{"formula": "Ge4Si", "sg": "Imma", "measured": "Si0.2Ge0.8 (hexagonal (lonsdaleite, 2H) random alloy, P63/mmc): band gap 0.57 eV (nanostructure, 4 K, photoluminescence)", "xc": "PBE0", "calculated smallest direct gap [eV]": 1.479}
{"formula": "ZrMnAl", "sg": "Amm2", "xc": "DFT-PBE", "lattice constant a [Å]": 8.438, "lattice constant b [Å]": 5.242, "lattice constant c [Å]": 8.861}
{"formula": "Cu5Co3", "sg": "P-6m2", "xc": "DFT-r2SCAN", "density of states within about 0.2 eV of the Fermi level [states/eV per atom]": 0.572, "spin polarisation near the Fermi level [%]": -49.77, "largest spin moment on one atom [μB]": 1.874}
{"formula": "alpha-NiS", "sg": "P63/mmc", "case": "+1% uniaxial strain along [1-100]", "xc": "DFT-PBE", "density of states within about 0.2 eV of the Fermi level [states/eV per atom]": 0.624}